Al4N3P [Pm], neutral aluminum vacancy (site 3 of 4), 32-atom supercell, +1.5% in-plane biaxial strain, (001)-oriented in the ordered crystal's frame, pure-element reservoirs / PBE / formation energy 4.74 eV
Mg6Zn5In [Imm2] / r²SCAN / density of states within about 0.4 eV of the Fermi level 0.299 states/eV per atom
CuPt-ordered InGaP2(11-20) surface [R3m], d_slab = 4.0 Å / PBE / ionization energy 5.51 eV
zinc blende CdS(110) surface, d_slab = 8.2 Å / PBEsol / calculated band gap 1.67 eV; vs experimental value: bulk CdS (β, zincblende, F-43m): band gap 2.5 eV
BeGeAs2(11-20) surface [R3m], d_slab = 7.6 Å / RPBE / ionization energy 4.88 eV
B2 ScRu [Pm-3m], (110) surface, 11.3 Å film / PBEsol (remark: doubtful: it includes the strain energy of another functional's geometry) / surface energy 2.15 J/m²
PtSeTe(11-20) surface [P3m1], d_slab = 3.9 Å / MACE-MPA-0 (machine-learned potential) / surface energy 0.41 J/m²
PbSiGe2 [P3m1] / LDA (remark: doubtful: it includes the strain energy of another functional's geometry) / formation energy 0.29 eV per atom
Al2AsPO8 [I-4] / PBE+D3 / energy of mixing from AlAsO4 and AlPO4 in the I-4 structure 1.557 meV/atom
CdMnTe2(11-20) surface [P3m1], d_slab = 4.5 Å / PBE (remark: not the ground state) / magnetic moment 1.25 μB per atom
In3Ga2P4As [Cm], neutral Ga vacancy (next to 4 P), 30-atom cell, from the pure elements / MACE-MPA-0 (machine-learned potential) / formation energy 2.92 eV
fergusonite YNbO4 [C2/c], Ti substituting for Nb, 1 in 4 / r²SCAN / calculated widest gap near the Fermi level 3.850 eV / calculated gap between filled and empty levels 0.000 eV; vs experimental value: undoped YNbO4 (C2/c): band gap 4.4 eV (transmittance)
CsLaSi4 [C2221], potassium at the cesium position, x_K = 25% / LDA / density of states within about 0.4 eV of the Fermi level 0.314 states/eV per atom
CdI2-type MgI2 [P-3m1], sheet, 2 layers / LDA / electron affinity 2.99 eV
YAlO3(11-20) surface [R-3c], d_slab = 8.0 Å / r²SCAN / calculated smallest direct gap 4.639 eV
BaCaTi2O6 [P4mm], neutral titanium vacancy (5-fold site), supercell of 30 atoms / PBE (remark: doubtful: the moment doesn't fit the electron count, so bands are partly filled on this k-mesh) / net spin moment of the cell 3.84 μB / largest spin moment on one atom 0.907 μB